First-principles data

PBEsol predicts that ScCo6Ge6 (P6/mmm) has a calculated energy gap of 0.00 eV.

PBE+D3(BJ) gives tetragonal SnBiSbS4 (I-4m2) a mean atomic volume of 24.7 A^3/atom.

MACE-MPA-0 (machine-learned potential) gives TaNb2N3 (Cmcm) (Cmcm order with 44% unlike pairs) an energy relative to the Amm2 ordering of -4.755 meV per atom.

MS2 predicts that cubic CsCdI3 (Pm-3m) has a formation energy from the elements of -1.10 eV atom⁻¹.

PBE gives beta′-TaRu ((001) in-plane biaxial strain of -1%) a mean atomic volume of 15.9 A^3/atom. When unstrained TaRu (P4/mmm) is measured, the volume is 15.37 Å³/atom (diffraction).

SCAN gives tetragonal CeTi2Ga2Sb (P4mm) (pressurized to 2 GPa) a magnetic moment per atom of 0.23 μ_B/atom.

PET-OMAD-S (machine-learned potential) gives orthorhombic In3GaN3As (Amm2) a bulk modulus of 106 GPa.

PET-OMAD-S (machine-learned potential) gives tetragonal TaCu (P4/mmm) a mean atomic volume of 14.5 A^3/atom.

PBEsol gives CaSrZr2O6 (P4/mmm) (at 10 GPa) a volumetric change of -5.243 %.

r2SCAN+rVV10 gives trigonal PbSiN2 (P3m1) ((0001) plane strained biaxially by +1%, remaining dimensions unchanged) a calculated smallest valence-to-conduction band gap at the same k-point of 1.718 eV.

PBE gives hexagonal Ti3AlC2 (P63/mmc) (uniaxial strain ε = +3% along [11-20]) a c of 18.56 Å, a mass per unit volume of 4.139 g/cm3, an avg. NN distance r_NN of 2.229 Å, a min. C–1NN distance of 2.069 Å, a maximum first-shell bond length around carbon of 2.228 Å and an average lateral strain of -0.537 %. Measurements on unstrained Ti3AlC2 (P63/mmc) find a = 3.08, c = 18.58 Å. Measurements on unstrained Ti3AlC2 (hexagonal, P63/mmc) find a density of 4.25 g/cm³.

PBEsol predicts that orthorhombic HfWO5 (Pmn21) (uniaxial strain ε = -1% along [100]) has an effective mass of electrons of 0.67 mₑ.

PBEsol gives tetragonal Ni6GaAl (P4/mmm) (pressurized to 3 GPa) a volumetric change of -1.405 %.

PBE gives 3C-Ag (pressurized to 9 GPa) a mean atomic volume of 16.5 A^3/atom. In the lab, Ag (Fm-3m) at ambient pressure shows a volume of 17.06 Å³/atom (diffraction).

PBEsol predicts that rhombohedral CoAlO3 (R-3) has a lowest zone-centre optic mode frequency (negative when imaginary) of 307.5 1/cm.

HSE06@PBE gives monoclinic AlGaPN (Pm) (remark: doubtful: the step to a band edge, which was taken from another method's bands, may not hold here) a calculated smallest valence-to-conduction band gap at the same k-point of 1.010 eV.

SCAN predicts that rhombohedral AlInN2 (R-3m) (uniaxial strain ε = +2.25% along [0001]) has a mean atomic volume of 10.6 A^3/atom.

PBEsol predicts that low cristobalite (SiO2) (remark: without LO-TO splitting) has a highest phonon wavenumber at q = 0 (without LO–TO splitting) of 1177 1/cm. In the lab, it shows a highest zone-centre phonon of 1196 cm⁻¹ (powder, infrared spectroscopy).

PBEsol predicts that orthorhombic InGaAsSb (Pmm2) ((100) in-plane biaxial strain of +0.8%) has a mean atomic volume of 28.7 A^3/atom.

PBE predicts that orthorhombic YFe6Ga6 (Immm) has a magnetic moment per atom of 0.84 μ_B/atom. Experimentally, YFe6Ga6 (alloy, I4/mmm) has a saturation moment per atom of 0.6615 μB (magnetization).

PBE gives SrCu2O2 (I41/amd) (+3% biaxial strain in the (001) plane) a strain perpendicular to the (001) plane of -2.064 %.

PBEsol predicts that trigonal Ba3TiSn2O9 (P-3m1) has a mean atomic volume of 13.6 A^3/atom.

MACE-MPA-0 (machine-learned potential) predicts that rock-salt ZrO (Fm-3m) has a formation energy from the elements of -2.36 eV atom⁻¹.

MACE-MPA-0 (machine-learned potential) predicts that A15 V3Ge (Pm-3n) has a formation energy from the elements of -0.33 eV atom⁻¹. Measurements on V3Ge (Pm-3n) find a formation enthalpy of -141.2 kJ/mol (cubic, 298 K).